With PBE, we obtain for LiBaLaHf<sub>3</sub>O<sub>9</sub> [P3m1] (remark: doubtful) a mean electron mass of 1.60 electron masses.
With rev-vdW-DF2, we obtain for LaTa<sub>3</sub>O<sub>9</sub> [C2/m] (under uniaxial strain of +2% in the [010] direction, other dimensions fixed) (remark: doubtful) a mean electron mass of 0.48 electron masses.
With PBE, we obtain for HfSnSi<sub>2</sub>O<sub>8</sub> [I-4m2] a mean electron mass of 0.41 electron masses.
With PBE, we obtain for SrPbSn<sub>2</sub>O<sub>6</sub> [I-42m] a mean electron mass of 0.44 electron masses.
Calculations on ordered Sn<sub>0.125</sub>Si<sub>0.875</sub>C [P3m1] with GFN1-xTB (tight binding) yield a mean electron mass of 0.85 electron masses.
Calculations on PbTiO<sub>2</sub>Te [P4mm] with WC yield a mean electron mass of 0.58 electron masses.
Calculations on Ga<sub>3</sub>ScO<sub>6</sub> [R-3] (R-3 configuration, 50% heteroatomic pairs) with PBE yield a mean electron mass of 0.29 electron masses.
Calculations on CaCdCo<sub>4</sub>O<sub>8</sub> [F-43m] (under 20 GPa) with PBE yield a mean electron mass of 0.89 electron masses.
With r2SCAN, we obtain for BiPb<sub>2</sub>TaO<sub>6</sub> [Fm-3m] a mean electron mass of 0.35 electron masses.
With RPBE, we obtain for In4GaAlP6 [P3m1] a mean electron mass of 0.15 electron masses.
Calculations on Sr<sub>2</sub>TiSnO<sub>6</sub> [I4/m] with PBE yield a mean electron mass of 0.58 electron masses.
With PBEsol, we obtain for CsCu<sub>2</sub>Cl<sub>3</sub> [Cmcm] (+4.5% biaxial (001) strain at constant perpendicular cell length) a mean electron mass of 0.42 electron masses.
Calculations on ordered ZnS<sub>0.5</sub>Se<sub>0.5</sub> [P3m1] (under uniaxial strain of +1% in the [0001] direction, other dimensions fixed) with PBEsol yield a mean electron mass of 0.13 electron masses.
Calculations on Hf3S4Se2 [P-3m1] with optB88-vdW (remark: doubtful: the gap is so narrow that the bands may be inverted) yield a mean electron mass of 0.59 electron masses.
Calculations on ScYO3 [P63/mmc] (at 9 GPa) with PBE (remark: doubtful) yield a mean electron mass of 0.69 electron masses.
With GLLB-SC, we obtain for Zn2SeTe [P3m1] (-2.4% uniaxial strain along [0001]) a mean electron mass of 0.13 electron masses.
With r2SCAN, we obtain for NaBiTi<sub>2</sub>O<sub>6</sub> [P4mm] ((001) biaxial strain, ε = +0.5%) (remark: doubtful) a mean electron mass of 0.86 electron masses.
With PBE+D3(BJ), we obtain for ordered WS<sub>1.5</sub>Te<sub>0.5</sub> [Pmc2<sub>1</sub>] (under uniaxial strain of -2.4% in the [100] direction) (remark: doubtful) a mean electron mass of 0.48 electron masses.
With PBEsol, we obtain for Ti4Pt3NiGe4 [R3m] (+3% biaxial strain in the (0001) plane, other dimensions held) (remark: doubtful) a mean electron mass of 2.46 electron masses.
Calculations on CsPbBr<sub>2</sub>I [Imma] (C2/m site ordering) with PBEsol yield a mean electron mass of 0.20 electron masses.
With LDA, we obtain for tetragonal SrTiO<sub>3</sub> ((001) biaxial strain, ε = -1%) a mean electron mass of 0.58 electron masses. When unstrained SrTiO3 (I4/mcm) is measured, the electron mass is 1.5 m_e (single crystal, quantum oscillations).
Calculations on Pb2BiNbO6 [Amm2] with PBE (remark: doubtful: the k-points may have missed a band edge, or a crossing of bands) yield a mean electron mass of 0.73 electron masses.
Calculations on ordered Mg<sub>0.2</sub>Zn<sub>0.8</sub>O [I-4m2] with PBE yield a mean electron mass of 0.19 electron masses.
Calculations on InAlO3 [R-3c] (on the lattice of YAlO3) with r2SCAN yield a mean electron mass of 0.29 electron masses.
With r2SCAN+rVV10, we obtain for Ba<sub>2</sub>TiPbO<sub>6</sub> [Amm2] (under uniaxial strain of -4.5% in the [100] direction, other dimensions fixed) a mean electron mass of 0.79 electron masses.
Calculations on In2Ga5AlN8 [Cm] (+4.5% biaxial strain in the (100) plane) with PBE yield a mean electron mass of 0.09 electron masses.
With LDA+U, we obtain for Sc<sub>2</sub>Ti<sub>2</sub>S<sub>7</sub> [C2/m] a mean electron mass of 0.90 electron masses.
With mBJ, we obtain for InGaS2 [I222] a mean electron mass of 0.38 electron masses.
With PBE, we obtain for Sr2ZrTiO6 [Fm-3m] a mean electron mass of 0.62 electron masses.
With PBEsol, we obtain for Zr<sub>2</sub>SnSiO<sub>8</sub> [I-4m2] (+2% biaxial (001) strain at constant perpendicular cell length) a mean electron mass of 0.71 electron masses.
With AM05+U, we obtain for beta-Zn2V2O7 [C2/m] (+3% biaxial strain in the (010) plane, other dimensions held) a mean electron mass of 1.32 electron masses.
Calculations on delafossite CuRhO<sub>2</sub> (under uniaxial strain of -0.8% in the [1-100] direction) with optB88-vdW (remark: doubtful) yield a mean electron mass of 0.54 electron masses.